Computed values

DFT-HSE06 run on Al6CoRh5 in Cmmm, orthorhombic finished: electronic DOS in a window of about ±0.4 eV centered on the Fermi energy = 0.218 states/eV per atom
PBEsol+DMFT run on MoTi4Se8 in C2/m, monoclinic finished: largest lasting magnetic moment of any d shell in the paramagnetic regime = 1.386 μ_B, highest instantaneous on-site magnetic moment of the d electrons = 2.113 μ_B
DFT-r2SCAN run on NbW4 in I4/m finished: atomic volume = 16 A^3/atom
DFT-r2SCAN run on Sn3MgPbSe2Te3 in Amm2, orthorhombic, -0.5% isotropic strain within the (001) plane finished: atomic volume = 30 A^3/atom
DFT-HSE06 run on Tl6WO12 in R-3, +2.25% shear strain between [11-20] and [0001] finished: computed band gap E_g = 1.4 eV
AM05 run on Ru3VNbGe2 in R3m, rhombohedral finished: electronic DOS in a window of about ±0.2 eV centered on the Fermi energy = 0.112 states/eV per atom
PET-OMat-S (machine-learned potential) run on In6MoO12 in R-3 finished: shear modulus (VRH average) = 59.41 GPa, aggregate Young's modulus Y (VRH) = 157.0 GPa, C11 = 213.9 GPa, C12 = 105.8 GPa, C13 = 108.8 GPa, C33 = 245.2 GPa
PET-OMAD-S (machine-learned potential) run on LaFeGe3 in I4mm finished: atomic volume = 18 A^3/atom [measured: volume 19.01 Å³/atom (295 K, diffraction)]
MEAM (force field) run on Pt2Mo in Immm, orthorhombic finished: atomic volume = 15 A^3/atom [measured: volume 14.77 Å³/atom (diffraction)]
PET-MAD-S 1.6 (machine-learned potential) run on L12 Cu3Pd in Pm-3m, cubic finished: bulk elastic modulus = 137 GPa
MGGAC run on Nb2O5 in Pnma finished: electron effective mass = 1.07 mₑ [measured: Nb2O5 (α): electron mass 4 m_e (oxygen-deficient, n-type, Seebeck effect)]
DFT-r2SCAN run on LiCu2Au in I-4m2, tetragonal, +0.8% isotropic strain within the (110) plane finished: strain along the (110) plane normal = -0.592 %
DFT-r2SCAN run on NiSeO4 (nickel selenate) in Cmcm, orthorhombic (remark: not the ground state) finished: a = 5.414 Å, lattice parameter b = 8.133 Å, c-axis lattice parameter = 6.313 Å, density ρ = 4.818 g/cc, average nearest-neighbor distance ⟨d_NN⟩ = 1.708 Å [measured: a = 5.406, b = 8.095, c = 6.351 Å (powder, X-ray and neutron diffraction, on the paper's own axes), density 4.808 g/cm³ (NiSO4 type, 298 K, X-ray density, X-ray powder diffraction)]
DFT-PBEsol run on CdMn8Ta3 in P3m1, trigonal finished: net spin moment = 0.1 μ_B/atom
DFT-PBEsol run on CuNi3Sn3 in Cm finished: electronic DOS in a window of about ±0.2 eV centered on the Fermi energy = 0.471 states/eV per atom
DFT-PBEsol run on In2CuAg2Ni in P3m1, trigonal, (0001) biaxial strain, ε_∥ = -4.5%, ε_⊥ = 0 finished: electronic DOS in a window of about ±0.2 eV centered on the Fermi energy = 0.286 states/eV per atom, strain energy = 68.34 meV per atom, avg. in-plane stress (+ = tension) = -16.96 GPa
r2SCAN+D3(BJ) run on CH4 (methane) in I-43m, cubic, P = 0.5 GPa (remark: doubtful: two programs disagree under rVV10) finished: atomic volume = 8 A^3/atom
PET-OMat-S (machine-learned potential) run on YHf4Fe5 in P4/mmm finished: bulk elastic modulus = 148 GPa
MACE-MPA-0 (machine-learned potential) run on Cr2V5Ti in I4/mmm, tetragonal finished: lowest optical-branch frequency at the BZ center (negative for an imaginary mode) = 153.5 cm⁻¹
HSE12s run on Sn5STe4 in Imm2, at 8 GPa finished: computed band gap E_g = 0.0 eV
Stillinger-Weber (force field) run on Hg5Se4Te in R3m, rhombohedral, +3% isotropic strain within the (0001) plane finished: strain energy = 12.58 meV per atom, avg. in-plane stress (+ = tension) = 2.271 GPa
PET-OMat-S (machine-learned potential) run on VMoCr2N4 in P-6m2, hexagonal, P-6m2 chemical order, 9% hetero-pairs finished: shear modulus (VRH average) = 216.8 GPa, aggregate Young's modulus Y (VRH) = 530.3 GPa, C11 = 554.1 GPa, C12 = 157.4 GPa, C13 = 174.2 GPa, C33 = 791.4 GPa
DFT-r2SCAN run on AlTa2Zr3C2 in P3m1, trigonal finished: a = 3.193 Å, c-axis lattice parameter = 15.03 Å, density ρ = 8.594 g/cc, average nearest-neighbor distance ⟨d_NN⟩ = 2.431 Å
DFT-HSE06 run on Ca2SnO4 in Fddd, on the lattice of Sr2SnO4 finished: strong-absorption edge at α = 10 × 10⁴ cm⁻¹ = 4.518 eV, reflectance R at λ = 589 nm = 8.311 %, optical constant n at 589 nm = 1.810, extinction coefficient at 589 nm = 0.000, optical constant n at 193 nm = 1.846, extinction coefficient at 193 nm = 0.687